DFT results

We ran HSE06@PBE on the (11-20) surface of Pb2SnSeTe2 (P-3m1, no. 164) (8.9 Å thick layer) and found that its valence band maximum below the vacuum level is 4.81 eV. When the (0 1 0) surface of AlAgSeTe (Cc, no. 9) (13.2 Å thick layer) is calculated with HSE06@PBE, the electron affinity (EA) is 3.74 eV. When PbSnSi3Ge5 (P1, no. 1) is calculated with PET-OMat-S (machine-learned potential), the bulk modulus is 55 GPa. We ran PBE on the (1 0 0) surface of Ca2As (I4/mmm, no. 139) (4.6 Å thick layer) and found that its avg. NN distance r_NN is 2.947 angstrom, its slab thickness d between the centres of the outermost atoms is 4.147 angstrom and its shortest interatomic contact is 2.899 angstrom. We ran PBE0 on Bi2Sb2Te3Se3 (Pm, no. 6) (remark: doubtful: it includes the strain energy of another functional's geometry) and found that its mixing enthalpy with respect to R3m BiSbTe3 and R3m BiSbSe3 is 19.72 meV atom⁻¹. When AlTaO4 (Pbcn) is calculated with PBEsol, the V/N is 10.0 Å³ per atom. Experimentally, AlTaO4 (Pbcn) has a volume of 10.06 Å³/atom (diffraction). We ran PBEsol on Pb on the Lu site (PbLu) in ScLuB2S6 (R-3, no. 148) (substituted fraction x = 1/4) (remark: doubtful) and found that its total magnetization of the cell is 0.496 μ_B and its maximum spin magnetic moment on a single atom is 0.056 μ_B. We ran PBEsol on gallium(III) arsenide and found that its calculated largest spacing between adjacent energy levels near the Fermi level is 0.379 eV and its calculated HOMO-LUMO gap is 0.379 eV. Measurements on it find a band gap of 1.43 eV (zincblende). We ran PBEsol on the (11-20) surface of titanium monoxide (P-6m2, no. 187) (4.2 Å thick layer) and found that its E_surf is 2.41 J/m^2. When the (0001) surface of quartz-type germania (9.5 Å thick layer) is calculated with TPSS, the electron affinity (EA) is 4.36 eV. When the (0 1 0) surface of monoclinic strontium zinc tungstate (8.4 Å thick layer) is calculated with PBE, the electron affinity (EA) is 3.46 eV. When the neutral Bi vacancy (VBi) (site 1 of 2) in FeBi2LaO6 (R3, no. 146) (30-atom supercell) is calculated with PBE (remark: doubtful: the moment doesn't fit the electron count, so bands are partly filled on this k-mesh), the total magnetization of the cell is 11.24 μ_B and the maximum spin magnetic moment on a single atom is 4.116 μ_B. We ran HSEsol on W2SSe3 (P3m1, no. 156) and found that its calculated largest spacing between adjacent energy levels near the Fermi level is 1.295 eV and its calculated HOMO-LUMO gap is 1.295 eV. We ran MACE-MPA-0 (machine-learned potential) on a neutral interstitial H atom (H_i) in zincblende SiGe (32-atom simulation cell, Si-rich chemical potentials) and found that its formation energy is 0.91 eV. When a neutral N vacancy in TaN (P63/mmc) (36-atom cell) is calculated with r2SCAN, the density of states within about 0.4 eV of the Fermi energy is 0.191 states/eV per atom. We ran PBEsol on an atomically thin sheet of W3MoS8 (R3m, no. 160) (2-layer) (remark: doubtful) and found that its electron affinity (EA) is 4.05 eV.